Computed values

Compound  Space group  Case  Functional  Remark  Result  experiment
Ag3Sb  Pm-3m  at 10 GPa  GGA-PBEsol  -  average volume per atom 17 Å3/atom  Ag3Sb (Pmm2) at ambient pressure: volume 18.93 Å³/atom (diffraction)
GaAlPBi  P1, No. 1  -  GGA-PBE  -  energy relative to the Pmm2 ordering 8.858 meV per atom  -
Al$_{2}$InGaO$_{6}$  P$\bar{3}$m1, No. 164  biaxially strained by +1.6% in the (0001) plane  GGA-PBE  -  ΔE vs. the undeformed cell 5.727 meV per atom; mean biaxial stress (tension positive) 5.505 GPa  -
spinel tritin tetranitride  Fd$\bar{3}$m, No. 227  9 GPa  DFT-LDA  doubtful  harmonic mean of the directional hole effective masses 0.807 m0  -
SnMgS2  P4mm  -  r2SCAN+rVV10  -  harmonic mean of the directional hole effective masses 0.761 m0  -
BaTiTe$_{2}$H$_{2}$  Pmm2, No. 25  -  GGA-PBEsol  doubtful: the gap is so narrow that the bands may be inverted  electron effective mass 0.55 m0  -
ZrMoH  Amm2, No. 38  -  revPBE  -  average volume per atom 14 Å3/atom  -
GaS (gallium monosulfide)  R$\bar{3}$m, No. 166  -  DFT-LDA  -  average volume per atom 21 Å3/atom  GaS (P63/mmc): volume 21.57 Å³/atom (diffraction)
K2S3  Cmc21  -3% biaxial strain in the (001) plane  HSE06@PBE  -  calculated energy gap 2.2 eV  -
hcp Y  P63/mmc  -  r²SCAN  -  average volume per atom 34 Å3/atom  volume 33.18 Å³/atom (diffraction)
Ru$_{2}$RhAl$_{3}$  P$\bar{3}$m1, No. 164  -  MS2  -  electronic DOS in a window of about ±0.2 eV centered on the Fermi energy 0.447 states/eV per atom  -
K$_{3}$As$_{5}$O$_{9}$  P31m, No. 157  -  GGA-PBE  -  electron effective mass 0.67 m0  -
ZrMoN$_{2}$  P$\bar{6}$m2, No. 187  biaxially strained by -1.5% in the (0001) plane  GGA-PBEsol  -  average volume per atom 11 Å3/atom  -
Cd$_{5}$S$_{2}$Se$_{2}$Te  I$\bar{4}$m2, No. 119  -  GGA-PBE  -  lowest zone-centre optic mode frequency (negative when imaginary) 27.07 1/cm  -
MgLi$_{2}$  Fd$\bar{3}$m, No. 227  -  GGA-PBEsol  without LO-TO splitting  highest phonon wavenumber at q = 0 (without LO–TO splitting) 495 1/cm  -
TiMoN$_{2}$  P$\bar{3}$m1, No. 164  -  PET-OMat-S (machine-learned potential)  -  C44 210.7 GPa  -